| formula | symmetry | system | method | remark | calculated Eg (direct) [eV] | experimental value |
|---|---|---|---|---|---|---|
| rubidium actinium telluride (RbAcTe₂) | P6₃/mmc, #194 | - | HSE06 | - | 2.994 | - |
| Ge₂N₂O | Cmc2₁, #36 | -2% [010] uniaxial strain | HSE06 | - | 4.601 | - |
| CaSnS2 | P4/mmm | +1.5% biaxial strain in the (001) plane | BEEF-vdW | doubtful: the gap is so narrow that the bands may be crossed or inverted | 0.104 | - |
| SiO2 | R32 | at 20 GPa | HSE06 | - | 6.937 | SiO2 (P42/mnm) at ambient pressure: optical gap 8.75 eV (single crystal, 290 K, optical absorption threshold) |
| wurtzite zinc telluride | - | +1.2% shear, axes [11-20] and [0001] | DSH | - | 2.524 | ZnTe (P63mc): band gap 2.3 eV (nanostructure, micro-photoluminescence of single nanowires at room temperature) |
| RbLiMgS2 | I-4m2 | on the lattice of CsLiMgS2 | HSE06 | - | 4.152 | - |
| WSSe | R3m | at 2 GPa | r2SCAN+D3(BJ) | - | 1.909 | WSSe (alloy, P63/mmc): optical gap 1.77 eV (1 layer, micro-photoluminescence peak) |
| Mg5SSeTe3 | R3m | - | MVS | - | 2.894 | - |
| barium tritelluride | P-42₁m, #113 | - | HSE06 | - | 1.589 | - |
| lanthanum platinum antimonide (LaPtSb) | F-43m, #216 | at the lattice parameters of LaNiSb | HSEsol | - | 1.576 | - |
| Mg3AlGaS6 | R3m | - | HSE06 | - | 1.290 | - |
| wurtzite zinc(II) oxide | P6₃mc, #186 | +0.8% (10-10) biaxial strain | r2SCAN | - | 1.182 | unstrained ZnO (P63mc): band gap 3.2 eV (bulk) |
| lanthanum orthoantimonate | I4₁/a, #88 | - | PBEsol | - | 2.725 | - |
| germanium(IV) sulfide | Fdd2, #43 | +1.5% shear, axes [001] and [010] | PBE0 | - | 4.398 | - |
| ordered Zn₀.₈Hg₀.₂S₀.₂Te₀.₈ | R3m, #160 | - | HSE06 | - | 0.651 | - |
| zincblende beryllium selenide | - | - | HSE06 | - | 5.376 | smallest direct gap 5.5 eV (zincblende, direct gap at zone centre) |